In the lab, Au (Fm-3m) shows a mean surface energy of 1.4 J/m² (solid-vapor). With MACE-MPA-0 (machine-learned potential), we obtain for the (001) surface of fcc Au (slab thickness = 8.3 Å) a surface formation energy of 0.88 J m-2.
Calculations on a neutral O interstitial in PtSn4 (space group C2/c) (30-atom cell) with DFT-PBE yield an average DOS within approximately ±0.4 eV of the Fermi level of 0.334 states/eV per atom.
Calculations on the (100) surface of AlNiPtAs (space group Pmn21) (slab thickness = 3.7 Å) with DFT-PBE yield an average nearest-neighbor distance ⟨dNN⟩ of 2.430 angstrom, a slab thickness d between the centres of the outermost atoms of 2.744 angstrom and a shortest interatomic distance of 2.424 angstrom.
With SCAN, we obtain for a (110) slab of GaSb (thickness: approx. 11 Å) a CBM depth below vacuum of 4.17 eV.
Calculations on an In_V center in VWS4 (space group P-6m2) (1 out of 4) with DFT (LDA) yield an average DOS within approximately ±0.4 eV of the Fermi level of 0.418 states/eV per atom, a spin polarization ratio near the Fermi energy of 5.70 %, a total magnetization of the cell of 0.958 μ_B and a largest local magnetic moment (spin contribution) of 0.282 μ_B.
Calculations on the (100) surface of SnSiO4 (space group P-421m) (6.7 Å film) with HSE06@PBE yield a theoretical band-gap energy of 3.65 eV.
Calculations on a two-dimensional crystal of WNbS4 (space group Cm) (1 monolayer) with DFT (LDA) (remark: doubtful: it includes the strain energy of another functional's geometry) yield an E_f of -1.08 eV per atom.
Measurements on CaCO3 (R-3c) find a volume of 12.25 Å³/atom (295 K, diffraction). Calculations on calcite CaCO3 (space group R-3c) with MACE-MPA-0 (machine-learned potential) yield a V/N of 12.6 Å3/atom.
Calculations on a Vac_Cu× center in CuAu (space group P-6m2) (36 atoms per supercell) with DFT-PBE yield a mean outward NN displacement Δr around the defect of 0.017 angstrom and a maximum host-atom displacement of 0.082 angstrom.
In the lab, Sc (Fm-3m) shows a = 4.541 Å (diffraction). In the lab, Sc (α, P63/mmc) shows a density of 2.989 g/cm³ (273 K). Calculations on Sc (space group Fm-3m) with DFT (r2SCAN) yield a unit cell dimension a of 4.647 angstrom, a calculated density of 2.976 g/cc, an average nearest-neighbor distance ⟨dNN⟩ of 3.286 angstrom and an average bond length from Sc to its 12 closest atoms of 3.286 angstrom.
Calculations on Si substituting for Sb (site 1 of 6) in TaNb5Sb6 (space group Cm) (16.7% Si) with DFT (r2SCAN) yield a theoretical HOMO-LUMO gap of 0.000 eV.
Calculations on the (010) surface of Zn2MgS3 (space group Cc) (slab thickness = 5.7 Å) with MACE-MPA-0 (machine-learned potential) yield a surface formation energy of 0.54 J m-2.
Calculations on a Vac_Sr× center (12-fold site) in BiGaSr3Ba3O2 (space group P-4m2) (30 atoms per supercell) with DFT (r2SCAN) yield an average DOS within approximately ±0.4 eV of the Fermi level of 0.310 states/eV per atom.
Calculations on the (100) surface of Hf6CN5 (space group C2/m) (slab thickness = 13.5 Å) with DFT (r2SCAN) yield an electron work function of 2.00 eV.
Experimentally, TiN (Fm-3m) has a work function of 4.7 eV. With DFT (r2SCAN), we obtain for the (110) surface of δ-TiN (slab thickness = 8.9 Å) an electron work function of 2.93 eV.
Calculations on a Vac_Zr× center in tetragonal Al3Zr (supercell of 40 atoms, under aluminum-rich conditions) with DFT-PBEsol yield a formation enthalpy of 0.80 eV.